Computed values

compound  space group  system  theory  atomic volume [Å³/atom]  experiment
S5TaV  No. 107  -  PET-MAD-S 1.6 (machine-learned potential)  32  -
CuAu-ordered GaAs0.5P0.5  -  -4.5% biaxial strain in the (001) plane  GFN1-xTB (tight binding)  22  -
alpha-quartz SiO2  P3121  -  MACE-MPA-0+D3(BJ) (machine-learned potential)  13  volume = 12.57 Å³/atom (diffraction)
HfO4Si  No. 187  -2% biaxial strain in the (10-10) plane  r2SCAN+D3(BJ)-ATM  23  unstrained HfO4Si (I41/amd): volume = 10.73 Å³/atom (diffraction)
CoCu2Ni2  No. 160  -  EAM (force field)  11  -
FePt3  No. 123  at 3 GPa  MEAM (force field)  14  FePt3 (Pm-3m) at ambient pressure: volume = 14.42 Å³/atom (diffraction)
willemite-II N4Si3  No. 220  -  PET-MAD-S 1.6 (machine-learned potential)  10  N4Si3 (P63/m): volume = 10.39 Å³/atom (150 K, diffraction)
Al2As3Ga  No. 156  -2.4% biaxial strain in the (0001) plane  DFT (PBE)  23  -
NbO6RuSr2  No. 87  +0.8% biaxial strain in the (001) plane  r2SCAN meta-GGA  13  -
δ′-NbN  P63/mmc  -  PET-MAD-S 1.6 (machine-learned potential)  11  volume = 10.55 Å³/atom (diffraction)
MoNbSSe3  No. 156  -  PBE+D3(BJ)  20  -
WSi2C3  P3m1  -  TPSS  11  -
InO4ScZn  No. 160  +0.5% biaxial strain in the (0001) plane  DFT (PBEsol)  13  -
LaScAl2O6  P4/mmm  -  DFT (PBE)  10  -
Ge2N4Si  No. 160  -0.75% biaxial strain in the (0001) plane  DFT (PBE)  10  -
I3K  No. 139  -  PBE+D3(BJ)  40  -